[mBJ] SrB2PtO6 [R-3], -3.6% biaxial strain in the (0001) plane, other dimensions held: hole effective mass mh* harmonically averaged over directions = 2.622 mₑ
[DFT (LDA)] magnesium chloride, freestanding sheet: hole effective mass mh* harmonically averaged over directions = 0.847 mₑ
[DFT (r2SCAN)] Ca2S3Te2Zn3 [R3m, rhombohedral]: hole effective mass mh* harmonically averaged over directions = 0.342 mₑ
[SOGGA11] strontium orthovanadate [C2, monoclinic], +1.6% biaxial strain in the (001) plane (remark: doubtful): hole effective mass mh* harmonically averaged over directions = 3.042 mₑ
[MS0] NbCl5 [P63/mmc] (remark: doubtful): hole effective mass mh* harmonically averaged over directions = 5.345 mₑ
[DFT (r2SCAN)] AuLaO3 [Ama2, orthorhombic]: hole effective mass mh* harmonically averaged over directions = 1.620 mₑ
[r2SCAN-L] carbon diselenide [P42/mnm, tetragonal] (remark: doubtful): hole effective mass mh* harmonically averaged over directions = 1.063 mₑ
[rVV10] Ge2H4O2SSe [Pc, monoclinic], at 2 GPa: hole effective mass mh* harmonically averaged over directions = 0.981 mₑ
[GLLB-SC] aluminum arsenate [C2221, orthorhombic], -3% biaxial strain in the (001) plane: hole effective mass mh* harmonically averaged over directions = 3.106 mₑ
[SOGGA11] C6H2Br2N2O [P212121, orthorhombic], at 1 GPa (remark: doubtful): hole effective mass mh* harmonically averaged over directions = 6.858 mₑ
[SOGGA] C4H5N3O5 [P-1, triclinic], -2.4% biaxial strain in the (001) plane (remark: doubtful): hole effective mass mh* harmonically averaged over directions = 4.063 mₑ
[r2SCAN+D3(BJ)] C8H16N2O8S2 [P-1, triclinic], -1.5% uniaxial strain along [001], other dimensions held (remark: doubtful): hole effective mass mh* harmonically averaged over directions = 7.654 mₑ
[DFT (r2SCAN)] CsCu2P [I41/amd, tetragonal], at 1 GPa (remark: doubtful): hole effective mass mh* harmonically averaged over directions = 0.838 mₑ
[DFT (LDA)] ordered Hf0.8Zr0.2S2 [C2/m, monoclinic], +1.5% shear strain between [010] and [001]: hole effective mass mh* harmonically averaged over directions = 0.738 mₑ
[DFT (LDA)] SnGeS2Se2 [Cm]: hole effective mass mh* harmonically averaged over directions = 0.535 mₑ
[vdW-DF-C09] BiC3N6Y [Cm, monoclinic]: hole effective mass mh* harmonically averaged over directions = 0.334 mₑ
[r2SCAN+rVV10] HfS3Se3Zr2 [Cm, monoclinic]: hole effective mass mh* harmonically averaged over directions = 0.345 mₑ
[r2SCAN+D3(BJ)] BrClIY [P-1, triclinic], +1% uniaxial strain along [010]: hole effective mass mh* harmonically averaged over directions = 3.564 mₑ, elastic strain energy = 0.484 meV per atom, uniaxial normal stress (compression negative) = 0.509 GPa
[DFT-PBEsol] ordered Cd0.5Zn0.5S [P3m1, trigonal], +2% biaxial strain in the (0001) plane, other dimensions held: hole effective mass mh* harmonically averaged over directions = 0.398 mₑ, elastic strain energy = 6.958 meV per atom, mean biaxial stress (tension positive) = 2.718 GPa
[DFT (r2SCAN)] cubic double perovskite strontium aluminum niobate, +3% biaxial strain in the (001) plane, other dimensions held (remark: doubtful): hole effective mass mh* harmonically averaged over directions = 1.234 mₑ
[DFT (r2SCAN)] Mg2TiO4 [P4322] (remark: doubtful): hole effective mass mh* harmonically averaged over directions = 1.877 mₑ
[DFT (LDA)] C16H11BrO [P1, triclinic]: hole effective mass mh* harmonically averaged over directions = 2.652 mₑ
[rVV10] thiourea (CH4N2S) [Pnma]: hole effective mass mh* harmonically averaged over directions = 1.211 mₑ
[DFT (LDA)] Pb2HgZn2Te5 [R3m]: hole effective mass mh* harmonically averaged over directions = 0.492 mₑ
[hybrid DFT (HSE06)] CrCsO6Te [P312, trigonal], at 5 GPa (remark: doubtful): hole effective mass mh* harmonically averaged over directions = 1.841 mₑ
[LDA+U] LiLa2FeO6 [R-3], -0.75% uniaxial strain along [0001] (remark: not the ground state): hole effective mass mh* harmonically averaged over directions = 1.285 mₑ, highest spin magnetic moment among all atomic sites = 2.517 μ_B, elastic strain energy = 0.427 meV per atom, uniaxial normal stress (compression negative) = -1.720 GPa
[mBJ] GeN8PbSi4 [I-4, tetragonal], +4.5% shear strain between [100] and [001] (remark: doubtful): hole effective mass mh* harmonically averaged over directions = 1.566 mₑ
[DFT (r2SCAN)] ordered Hg0.5Zn0.5Se [Pmc21, orthorhombic]: hole effective mass mh* harmonically averaged over directions = 0.127 mₑ
[DFT (LDA)] Mg2O3Zn [P21/m, monoclinic]: hole effective mass mh* harmonically averaged over directions = 1.320 mₑ
[DFT-PBEsol] S2SeTeZn4 [P3m1, trigonal], -2% uniaxial strain along [0001]: hole effective mass mh* harmonically averaged over directions = 0.289 mₑ, elastic strain energy = 3.278 meV per atom, uniaxial normal stress (compression negative) = -2.194 GPa
[DFT-PBEsol] Sn2SeTe, sheet: hole effective mass mh* harmonically averaged over directions = 0.086 mₑ
[DFT-PBEsol] bismuth oxyselenide [I4/mmm, tetragonal], -0.75% uniaxial strain along [100]: hole effective mass mh* harmonically averaged over directions = 0.463 mₑ, elastic strain energy = 0.375 meV per atom, uniaxial normal stress (compression negative) = -0.917 GPa [measured: unstrained Bi2O2Se (I4/mmm): hole mass 0.3 m_e (single crystal, transverse, ARPES)]